Computed values

With DFT (PBEsol), we obtain for Sc4InN5 [Immm] (remark: doubtful) a static permittivity of 46.6.

With PET-MAD-S 1.6 (machine-learned potential), we obtain for HfTiMo2C4 [C2/m] (-2% uniaxial strain along [010]) an energy relative to the unstrained cell of 4.929 meV/atom and a uniaxial stress, positive in tension of -7.219 GPa.

With revPBE+D3, we obtain for ordered Ga$_{0.5}$Al$_{0.5}$N [R-3m, rhombohedral] (+1% biaxial strain in the (0001) plane) an energy relative to the unstrained cell of 3.684 meV/atom and a mean in-plane stress, positive in tension of 6.162 GPa.

Calculations on Ir$_2$Ni [Immm, orthorhombic] with DFT-LDA yield a volume of 12.8 Å³/atom.

With DFT (PBEsol), we obtain for Co6ZrSiGe5 [P6mm] an energy of formation of -0.45 eV/atom.

With DFT (PBE), we obtain for HfS$_4$Sn [R-3m, rhombohedral] a volume of 22.4 Å³/atom.

Calculations on titanium nitride (-1.5% biaxial strain in the (001) plane) with DFT (PBE) yield a density of 5.495 g/cm³, a mean distance to the nearest neighbour of 2.092 Å, a shortest distance from Ti to its first shell of neighbours of 2.092 Å, a longest distance from Ti to its first shell of neighbours of 2.137 Å and a strain normal to the (001) plane of 0.605 %. Experimentally, unstrained TiN (Fm-3m) has a density of 5.43 g/cm³ (theoretical (fully dense) value).

Calculations on ScBiO3 [R32] with DFT (PBEsol) yield a volume of 13.8 Å³/atom. When ScBiO3 (C2) is measured, the volume is 13.73 Å³/atom (diffraction).